Q: What does GGA-PBEsol give for K2Li3I5 (C2/m)?
A: The theoretical smallest direct gap is 3.868 eV.

Q: What does r2SCAN0 give for InAlO3 (R3m) ((11-20)-plane biaxial strain: -3.6%, cell clamped out of plane)?
A: The theoretical smallest direct gap is 5.934 eV.

Task: estimate the revTPSS result for magnesium metagermanate ilmenite.
Answer: theoretical smallest direct gap 4.438 eV
Measurements on MgGeO3 (Pbca) find an optical gap of 5.68 eV (polycrystal, 295 K, diffuse reflectance).

Q: What does HSE give for MgH4O2I2 (C2/m)?
A: The theoretical smallest direct gap is 5.078 eV.